Calculated properties

SnMg2Te3 (P63/mmc) by HSE06 with spin-orbit coupling -> theoretical band gap 0.44 eV
MgCu12Bi11GdSr11S36 (Pm) by DFT (r2SCAN) -> theoretical band gap 1.54 eV
Lu10Li10O19 (C2) by DD-r2SCANH with spin-orbit coupling -> theoretical band gap 3.66 eV
TiGd4O4Se4 (C2/m) by hybrid DFT (HSE06) -> theoretical band gap 1.31 eV; vs observed: band gap = 0.38 eV (polycrystal, transport gap)